QSGW run on w-BN in P63mc, -3% uniaxial strain along [11-20] finished: calculated Eg = 7.0 eV [expt.: unstrained BN (hexagonal, P63/mmc): band gap 6.5 eV (approximate)]
SCAN+rVV10 run on monoclinic Cu2SiS3 in Cc, -1.5% biaxial strain in the (001) plane finished: calculated Eg = 1.5 eV [expt.: unstrained Cu2SiS3 (Cc): band gap 2.56 eV (powder)]
HSE12s run on rock-salt SrO in Fm-3m, -2.4% biaxial strain in the (110) plane finished: calculated Eg = 4.9 eV [expt.: unstrained SrO (Fm-3m): band gap 5.7 eV]
r²SCAN+SOC run on ScZrV₂Sb₂ in I4mm finished: calculated Eg = 0.0 eV
r²SCAN+rVV10 run on CaRu₂P₂ in I4/mmm, keeping the YbRu₂P₂ lattice finished: calculated Eg = 0.0 eV
HSE06 run on K₂HgBr₂Cl₂ in C2/m finished: calculated Eg = 3.3 eV
WC run on FeBe₃ in P4/mmm, -1.6% strain applied along the [110] axis (remark: not the ground state) finished: calculated Eg = 0.0 eV
r²SCAN run on NaSc₂BiO₆ in R3 finished: calculated Eg = 2.3 eV
WC run on Ga3AlP2Sb2 in Cmm2, +3% uniaxial strain along [001] (remark: doubtful: the gap is so narrow that the bands may be crossed or inverted) finished: calculated Eg = 0.1 eV
HSE06 run on SrMg₂Zr₂O₇ in Imm2 finished: calculated Eg = 4.8 eV
HSE06 run on MoSn₃S₆Se₂ in C2/m finished: calculated Eg = 0.0 eV
HSE06 run on CsNa₂Bi in Pmmn, at a pressure of 6 GPa finished: calculated Eg = 1.1 eV